DFT results

When Pt3In (Pm-3m) is measured, the Debye temperature is 272 K (Cu3Au type, calorimetric, extrapolated to 0 K). According to PET-OMAD-S (machine-learned potential), L12 Pt3In (Pm-3m) has a longitudinal speed of sound in a polycrystal of 3.944 km/s, a transverse speed of sound in a polycrystal of 1.829 km/s and an elastic Debye temperature of 243.9 K.

According to PBEsol, NaLi5S3 (Imm2) has a longitudinal speed of sound in a polycrystal of 6.392 km/s, a transverse speed of sound in a polycrystal of 3.733 km/s and an elastic Debye temperature of 484.0 K.

According to PBEsol, half-Heusler ScAuSn has a longitudinal speed of sound in a polycrystal of 4.302 km/s, a transverse speed of sound in a polycrystal of 2.333 km/s and an elastic Debye temperature of 276.4 K.

According to PET-OMAD-S (machine-learned potential), half-Heusler TiPdGe has a longitudinal speed of sound in a polycrystal of 5.248 km/s, a transverse speed of sound in a polycrystal of 2.577 km/s and an elastic Debye temperature of 335.3 K.

At the PBEsol level, hexagonal ordered Mg₀.₅Zn₀.₅O (P6̄m2) ((0001) biaxial strain, ε = -1%) shows a longitudinal speed of sound in a polycrystal of 6.900 km/s, a transverse speed of sound in a polycrystal of 3.330 km/s and an elastic Debye temperature of 500.3 K.

Experiment gives Ca (Fm-3m) a longitudinal speed of sound of 4180 m/s, or 4.18 km/s (fcc (A1), 348 K), a transverse speed of sound of 2210 m/s (fcc (A1), 348 K) and a Debye temperature of 226 K (calorimetric, fitted to heat capacity curve). According to PET-MAD-S 1.6 (machine-learned potential), fcc Ca (Fm3̄m) has a longitudinal speed of sound in a polycrystal of 4.561 km/s, a transverse speed of sound in a polycrystal of 2.647 km/s and an elastic Debye temperature of 249.3 K.

According to PBEsol, rock-salt CaS (Fm3̄m) has a longitudinal speed of sound in a polycrystal of 6.630 km/s, a transverse speed of sound in a polycrystal of 3.959 km/s and an elastic Debye temperature of 462.6 K.

Experiment gives CdF2 (Fm-3m) a longitudinal speed of sound of 4.829 km/s (fluorite, 295 K, Hill average of single-crystal constants, ultrasonic pulse), a transverse speed of sound of 2.274 km/s (fluorite, 295 K, Hill average of single-crystal constants, ultrasonic pulse) and a Debye temperature of 328.5 K (fluorite, calorimetric). According to PET-OMAD-S (machine-learned potential), fluorite CdF₂ has a longitudinal speed of sound in a polycrystal of 4.748 km/s, a transverse speed of sound in a polycrystal of 2.111 km/s and an elastic Debye temperature of 301.2 K.

At the PET-OMAD-S (machine-learned potential) level, cubic ordered AlSb₀.₂₅As₀.₇₅ (P4̄3m) shows a longitudinal speed of sound in a polycrystal of 5.274 km/s, a transverse speed of sound in a polycrystal of 2.970 km/s and an elastic Debye temperature of 339.2 K.

At the PBEsol level, trigonal SrMg₂N₂ (P3̄m1) ((0001) biaxial strain, ε = -0.8%) shows a longitudinal speed of sound in a polycrystal of 7.273 km/s, a transverse speed of sound in a polycrystal of 4.411 km/s and an elastic Debye temperature of 601.2 K.

Experimentally, NbC (Fm-3m) has a Debye temperature of 790 K (calorimetric, T³ term of the low-temperature heat capacity). According to PET-OMAD-S (machine-learned potential), rock-salt NbC has a longitudinal speed of sound in a polycrystal of 7.492 km/s, a transverse speed of sound in a polycrystal of 4.118 km/s and an elastic Debye temperature of 613.9 K.

Measurements on NaF (Fm-3m) find a longitudinal speed of sound of 5.67 km/s (298 K), a transverse speed of sound of 3.33 km/s (cubic, single crystal, 298 K) and a Debye temperature of 492 K (cubic, single crystal). At the PBEsol level, rock-salt NaF (Fm-3m) shows a longitudinal speed of sound in a polycrystal of 5.712 km/s, a transverse speed of sound in a polycrystal of 3.364 km/s and an elastic Debye temperature of 477.9 K.

According to PBEsol, tetragonal CuIr (P4/mmm) has a longitudinal speed of sound in a polycrystal of 4.747 km/s, a transverse speed of sound in a polycrystal of 2.245 km/s and an elastic Debye temperature of 320.7 K.

According to PBEsol, half-Heusler HfPtGe (F4̄3m) (uniaxial strain ∥ [001]: +2.4%) has a longitudinal speed of sound in a polycrystal of 4.367 km/s, a transverse speed of sound in a polycrystal of 2.241 km/s and an elastic Debye temperature of 279.3 K.

In the lab, Re (P63/mmc) shows a longitudinal speed of sound of 5.36 km/s (298 K). In the lab, Re (hcp, P63/mmc) shows a transverse speed of sound of 2930 m/s. In the lab, Re (phase not stated) shows a Debye temperature of 415 K (calorimetric, low-temperature limit (0 K)). At the PET-OMAD-S (machine-learned potential) level, Re (Fm-3m) shows a longitudinal speed of sound in a polycrystal of 5.158 km/s, a transverse speed of sound in a polycrystal of 2.632 km/s and an elastic Debye temperature of 359.2 K.

According to PET-OMat-S (machine-learned potential), cubic Ti₃CdN (Pm3̄m) has a longitudinal speed of sound in a polycrystal of 6.268 km/s, a transverse speed of sound in a polycrystal of 3.364 km/s and an elastic Debye temperature of 456.7 K.